First-principles data

orthorhombic In3PAs2(100) surface [Imm2, no. 44], d_slab = 6.4 Å; HSE06 hybrid DFT; calculated bandgap 1.1 eV [expt.: bulk In3PAs2 (alloy, F-43m): band gap 0.7 eV (0 K, transmission edge and photoluminescence)]